Calculated properties

formula & space group & lab value & functional & result \\
\hline
CuK3S2 & I4132 & - & r2SCAN & formation energy -1.01 eV per atom \\
Ir8Ni12FeRe2B6 & Fm-3m & - & r2SCAN & density 14.01 g/cm³; energy above competing phases 36 meV/atom; cohesive energy 6.06 eV/atom; states at Fermi level 0.51 per eV per atom \\
CsCl-type CoHf & - & volume 15.84 Å³/atom (diffraction) & r2SCAN & volume 15.9 Å³ per atom \\
Ir3RuCs2SiAs3 & P1 & - & r2SCAN & net magnetic moment 0.00 μB per atom \\
CdTeI6 & R3 & - & the study of doping limits (r2SCAN+rVV10, against HSE06's band edges) & p-type doping limit above the valence-band top 0.66 eV; n-type doping limit below the conduction-band bottom 0.98 eV; lower doping limit 0.66 eV \\
Ag15Hg2Al15O32 & R-3m & - & r2SCAN & formation energy -2.04 eV per atom \\
ThNiO & Cmcm & - & PBEsol & formation energy -1.96 eV per atom \\
Ba24LiN8F23 & Cm & - & r2SCANh & density 4.92 g/cm³ \\
CeCmO4 & I41/amd & - & r2SCAN & volume 13.2 Å³ per atom \\
AlGaCu2Te4(101) surface & I-4 & - & r2SCAN & surface energy 0.41 J/m² \\
Zn3Sr2O5(001) surface & Immm & - & r2SCAN & surface energy 1.03 J/m² \\
Mo2NiRu & Pmmn & - & r2SCAN & shear modulus 116 GPa; Young's modulus 305 GPa \\